Calculated properties

formula; space group; method; calculated band gap [eV]; expt.
rock-salt HfN; -; WC; 0.00; band gap 0 eV (a metal, no gap)
HfZrTi2O8; Cm; HSEsol; 4.95; -